crystal, space group, case, functional, remark, result, lab value
Mo2S3Se, #26, "neutral Cu_i center, 24-atom cell", HSE06+D3(BJ), -, calculated largest energy gap near the Fermi level 1.001 eV; calculated energy gap between occupied and unoccupied states 0.000 eV, "Mo2S3Se (alloy, P63/mmc): optical gap 1.79 eV (1 layer, photoluminescence)"
Ag3Al7, #12, "(110) face, 8.7 Å film", HSEsol, -, work function φ 4.1 eV, -
Au2SnSb, R3m, "(11-20) surface, 4.1 Å film", MS-B86bl, -, calculated electronic band gap 0.0 eV, -
NbAuAl, #107, "neutral V_Al center, 27-atom cell", r²SCAN+SOC, -, "near-Fermi-level density of states (DOS, window half-width ≈ 0.4 eV) 0.443 states/eV per atom", -
mullite-type Bi2Fe4O9, -, "Mg_Bi center, 1 in 4", r2SCAN, not the ground state, substitution energy E_sub -1.5 eV, -
beta-vanadium pentoxide, #11, "Ir_V center (4-fold site), 1 in 8", rVV10, -, total spin magnetic moment of the cell 2 Bohr magnetons; highest spin moment of any atom 0.742 Bohr magnetons, -
Li2BaAs2, #139, "neutral Li_As center, 45-atom cell, from the pure elements", LDA, doubtful: it includes the strain energy of another functional's geometry, energy of formation 1.6 eV, -
RuIr, #141, -, vdW-DF-cx, -, "near-Fermi-level density of states (DOS, window half-width ≈ 0.2 eV) 0.937 states/eV per atom; mean Fermi speed 6.436 10⁵ m/s", -
AgGaS2 (silver gallium sulfide), #31, "(100) face, 7.8 Å film", r2SCAN, -, IP 6.0 eV, -
BaTl2S2, R-3m, "Cd substituting for Tl, 1 in 14", B1WC, -, calculated energy gap between occupied and unoccupied states 0.839 eV; total spin magnetic moment of the cell 1 Bohr magnetons; highest spin moment of any atom 0.131 Bohr magnetons, -
CsHgBrI2, #11, "(001) face, 8.2 Å film", HSE06, -, IP 6.5 eV, -
Mg3Pd2Au4Zn3, Imm2, -, PBEsol, -, crystal density 11.27 g/cm^3; mean nearest-neighbour distance 2.689 Å; a 4.452 Å; lattice constant b 13.40 Å; cell length c 6.274 Å; Pd–neighbour distance averaged over the 12 closest atoms 2.854 Å, -
Cu2GaAlS2Se2, C2, "Cl substituting for S, 25% Cl", r²SCAN+rVV10, -, total spin magnetic moment of the cell 0.995 Bohr magnetons; highest spin moment of any atom 0.249 Bohr magnetons, -
BaCaZnBi2, Cmc21, -, r2SCAN, -, harmonic average of the effective mass of holes over crystal directions 0.197 m_e, -
Sr4SbTe2Cl, #139, "(100) face, 13.0 Å film", HSE06, -, calculated electronic band gap 1.8 eV, -
Sr8N4O, #216, "(001) face, 10.8 Å film", mBEEF, -, work function φ 2.8 eV, -
Ca2CuFeO3S, -, "(100) film, about 8 Å thick, with Mn for the outermost Fe", HSE12s, -, highest spin moment of any atom 4.121 Bohr magnetons, -
WSi, #129, "Ge_Si center, 1 in 16", r2SCAN, -, a 3.174 Å; cell length c 5.586 Å; average bond length at the dopant site (14 nearest neighbors) 2.810 Å; change in average atomic volume 0.533 %, -
LiBC (lithium borocarbide), #194, "(11-20) face, 5.5 Å film", PBEsol, -, electron affinity (EA) 3.4 eV, -
SnBiTe3, #162, -, r²SCAN+rVV10, -, cell volume per atom 36 Å³/atom, -
Ba5Ge2Bi, #69, "Si_Ge center, 1 in 8", HSE06, -, "near-Fermi-level density of states (DOS, window half-width ≈ 0.4 eV) 0.357 states/eV per atom", -
Ca2H3Br, #164, "(11-20) face, 11.6 Å film", BLYP, -, electron affinity (EA) 0.7 eV, -
MoRuRhCo, Pmm2, -, HSE06, -, calculated electronic band gap 0.0 eV, -
Sc5CuS8, F-43m, -, HSE06, -, electron band mass 0.57 m_e, -
Zr5RuCo4, #123, "(101) face, 9.3 Å film", r2SCAN, -, surface formation energy 2.4 J/m2, -
SrLa2Cu6, #191, -, HSEsol, -, "near-Fermi-level density of states (DOS, window half-width ≈ 0.2 eV) 0.531 states/eV per atom", -
SrNi2Si2N, #139, "(100) face, 5.7 Å film", r2SCAN, -, work function φ 3.7 eV, -
InAlSe2, Cc, "(010) surface, 8.7 Å film", r2SCAN, -, IP 5.5 eV, -
ZrV2, P63/mmc, -, vdW-DF2, -, "near-Fermi-level density of states (DOS, window half-width ≈ 0.4 eV) 1.588 states/eV per atom", -
Sc3MnC3, #63, "(001) face, 4.7 Å film", PET-OMat-S (machine-learned potential), -, surface formation energy 1.3 J/m2, -
Pd2AuCu2, #63, -, SevenNet-0 (machine-learned potential), -, ΔH_f -0.1 eV per atom, -
Cd4ZnTe5, Cm, -, N12, -, electron band mass 0.06 m_e, -